Formula, Symmetry, Functional, Remark, Formation energy from the elements [eV/atom], experiment
ZrTiNiSi₃, Amm2, DFT-LDA, -, -0.61, -
Ga₂B₂N₂SbAs, Cm, PET-OMat-S (machine-learned potential), -, -0.04, -
CaCu₂Si, P6₃/mmc, r2SCAN meta-GGA, -, -0.34, -
YAg₄Ga, F-43m, DFT-LDA, doubtful: it includes the strain energy of another functional's geometry, -0.18, -
HgAsAlSeTe3, P1, r2SCAN meta-GGA, -, -0.25, -
BaMg₂AgZn, I4mm, r2SCAN meta-GGA, -, -0.18, -
Mg₂In, P-62m, TPSS, doubtful: it includes the strain energy of another functional's geometry, -0.09, -
BaSrNCl, R3m, PBEsol+D3(BJ), -, -1.59, -
YPdIn, P-62m, TM, -, -0.83, -
PbLaS₂F, P4/nmm, vdW-DF-cx, -, -2.05, -
BaCaHgSb₂, Cmc2₁, SevenNet-0 (machine-learned potential), -, -0.85, -
TaPd3, Pmmn, HSE06 hybrid DFT, -, -0.61, TaPd3 (I4/mmm): formation enthalpy -0.3742 eV/atom (direct synthesis calorimetry at 1473 K)